Computed values

| Formula | Symmetry | Case | measured | Theory | V/N [Å³ per atom] |
|---|---|---|---|---|---|
| ZnO (zinc oxide) | - | -2.4% biaxial strain parallel to (10-10) | unstrained ZnO (P63mc): volume 11.90 Å³/atom (298 K, diffraction) | MACE-MPA-0 (machine-learned potential) | 12.1 |
| Cs2SrSnCl6 | Fm-3m | - | - | HSE06 hybrid DFT | 36.3 |
| ordered Rb0.5K0.5O | C2/c | +0.75% uniaxial strain parallel to [001] | - | HSE06 hybrid DFT | 20.9 |
| intermetallic Au5Ag | Cmmm | -0.5% uniaxial strain parallel to [010] | - | PET-OMAD-S (machine-learned potential) | 16.9 |